Simulation summary

DFT-HSE06 gives a (110) slab of tetragonal SeSn (I4/mmm) (9.1 Å thick layer) a VBM depth below vacuum of 4.62 eV. Experimentally, SeSn (orthorhombic (GeS-type, Pnma)) has an ionisation energy of 4.92 eV ((100) face, XPS secondary cut-off). r2SCAN+rVV10 predicts that gold incorporated on the palladium sublattice (AuPd) in orthorhombic Ag5Pd (Cmmm) (1 of 6 replaced) (remark: doubtful) has a DOS within ~0.4 eV of EF of 0.262 states/eV per atom.